DFT results

Mg3Sc2Co2 (P2/m); r2SCAN meta-GGA; unit-cell parameter a: 3.540 Å; lattice constant b: 3.536 Å; c-axis length: 10.80 Å; ρ: 3.495 g/cm^3; mean nearest-neighbour distance: 2.623 Å; mean Sc–neighbor distance (6 nearest neighbors): 2.673 Å
Pt2Ag3 (R-3m); r2SCAN meta-GGA; unit-cell parameter a: 2.803 Å; c-axis length: 35.69 Å; ρ: 14.64 g/cm^3; mean nearest-neighbour distance: 2.803 Å; min. internuclear distance: 2.803 Å
Ti2Ni2Zn3 (R-3m); r2SCAN meta-GGA; unit-cell parameter a: 4.226 Å; c-axis length: 18.67 Å; ρ: 7.058 g/cm^3; mean nearest-neighbour distance: 2.421 Å; min. internuclear distance: 2.380 Å
CdAl4As4Se (Cm); DFT (PBEsol); unit-cell parameter a: 7.008 Å; lattice constant b: 4.060 Å; c-axis length: 16.88 Å; ρ: 4.181 g/cm^3; mean nearest-neighbour distance: 2.464 Å; mean As–neighbor distance (4 nearest neighbors): 2.475 Å
Au7Ag5 (C2/m), zinc on the silver site (Zn_Ag) (next to 5 Ag and 7 Au), 1 in 15; r2SCAN meta-GGA; unit-cell parameter a: 12.42 Å; lattice constant b: 4.152 Å; c-axis length: 9.044 Å; mean dopant-site bond length (CN = 12): 2.871 Å; relative change in volume per atom: -0.546 %
KSn2I5 (Fmmm), silver on the tin site (Ag_Sn), 1 in 8; r2SCAN meta-GGA; unit-cell parameter a: 12.49 Å; lattice constant b: 13.08 Å; c-axis length: 15.86 Å; mean dopant-site bond length (CN = 8): 3.418 Å; relative change in volume per atom: 0.733 %
CrB-type NiB, oxygen on the boron site (O_B), 1 in 12; r2SCAN meta-GGA; unit-cell parameter a: 3.049 Å; lattice constant b: 7.370 Å; c-axis length: 2.879 Å; mean dopant-site bond length (CN = 2): 1.524 Å; relative change in volume per atom: 2.412 %
Ti3InN (R-3m); r2SCAN meta-GGA; unit-cell parameter a: 5.942 Å; c-axis length: 7.177 Å
BaSb2B2O7 (R32), hafnium on the antimony site (Hf_Sb), 1 in 8; r2SCAN meta-GGA; unit-cell parameter a: 5.070 Å; c-axis length: 21.85 Å; mean dopant-site bond length (CN = 3): 1.944 Å; relative change in volume per atom: -2.047 %
TaNbVC2 (R3m), silicon on the carbon site (Si_C) (next to 3 Ta and 3 V), 1 in 14; r2SCAN meta-GGA; unit-cell parameter a: 3.132 Å; c-axis length: 21.65 Å; mean dopant-site bond length (CN = 6): 2.372 Å; relative change in volume per atom: 2.631 %
Mg2HgS3 (Fdd2), In substituting for Hg, 1 in 4; r2SCAN meta-GGA; unit-cell parameter a: 8.155 Å; lattice constant b: 24.44 Å; c-axis length: 11.57 Å; mean dopant-site bond length (CN = 4): 2.591 Å; relative change in volume per atom: 1.409 %
Al3P2Sb (I-4m2), silicon on the aluminum site (Si_Al) (next to 2 P and 2 Sb), 1 in 15; r2SCAN meta-GGA; unit-cell parameter a: 4.012 Å; c-axis length: 17.14 Å; mean dopant-site bond length (CN = 4): 2.436 Å; relative change in volume per atom: -0.991 %
Rh3Zn (R-3m); r2SCAN meta-GGA; unit-cell parameter a: 5.370 Å; c-axis length: 19.67 Å
FeCo3B4 (Pm); r2SCAN meta-GGA; unit-cell parameter a: 3.922 Å; lattice constant b: 3.012 Å; c-axis length: 5.200 Å
LaPt6Ge3Si (P-6m2), aluminum on the platinum site (Al_Pt) (11-fold site), 1 in 18; r2SCAN meta-GGA; unit-cell parameter a: 7.198 Å; c-axis length: 4.100 Å; mean dopant-site bond length (CN = 11): 2.786 Å; relative change in volume per atom: 1.659 %
hexagonal-diamond Ge, substitutional cobalt dopant (Co_Ge), 1 in 48; r2SCAN meta-GGA; unit-cell parameter a: 3.977 Å; c-axis length: 6.601 Å; mean dopant-site bond length (CN = 4): 2.275 Å; relative change in volume per atom: -0.791 %
Zr5Te4 (I4/m); r2SCAN meta-GGA; unit-cell parameter a: 10.86 Å; c-axis length: 11.64 Å [lab value: a = 10.766, c = 3.842 Å (293 K, diffraction)]
ZnTa2O6 (P4_2/mnm), nickel on the zinc site (Ni_Zn), 1 in 4; HSE06 hybrid DFT; unit-cell parameter a: 4.741 Å; c-axis length: 9.168 Å; mean dopant-site bond length (CN = 6): 2.098 Å; relative change in volume per atom: -0.393 %
Sc2HfIr9 (P4/mmm), copper on the iridium site (Cu_Ir) (site 1 of 4), 1 in 18; r2SCAN meta-GGA; unit-cell parameter a: 3.925 Å; c-axis length: 11.73 Å; mean dopant-site bond length (CN = 12): 2.754 Å; relative change in volume per atom: -0.541 %
La2AsTe (R-3m); r2SCAN meta-GGA; unit-cell parameter a: 4.446 Å; c-axis length: 22.39 Å; ρ: 6.241 g/cm^3; mean nearest-neighbour distance: 3.118 Å; min. internuclear distance: 3.059 Å
InGa5Te4S2 (Cm); r2SCAN+D3(BJ); unit-cell parameter a: 17.37 Å; lattice constant b: 3.973 Å; c-axis length: 10.41 Å; angle β between the conventional lattice vectors a and c: 107.3 degrees
Nb4MoSi3 (C2/c); r2SCAN meta-GGA; unit-cell parameter a: 11.16 Å; lattice constant b: 9.963 Å; c-axis length: 5.031 Å
LaZnIn (P6_3mc), cadmium on the zinc site (Cd_Zn), 1 in 8; r2SCAN meta-GGA; unit-cell parameter a: 4.799 Å; c-axis length: 7.850 Å; mean dopant-site bond length (CN = 10): 3.261 Å; relative change in volume per atom: 1.138 %
SrHI (P4/nmm); HSE06+D3; unit-cell parameter a: 4.264 Å; c-axis length: 8.883 Å [lab value: a = 4.371, c = 8.45 Å (diffraction)]